Crystal  Symmetry  Theory  Remark  top zone-centre optical mode [cm^-1]  experiment
ZrSiO4  F-43m  PET-MAD-S 1.6 (machine-learned potential)  without LO-TO splitting  1051  ZrSiO4 (zircon, tetragonal, I41/amd): highest zone-centre phonon = 1008 cm⁻¹ (Raman spectroscopy)
cubic GaLa₂BO₆  Fm3̄m  MACE-MPA-0 (machine-learned potential)  without LO-TO splitting  698  -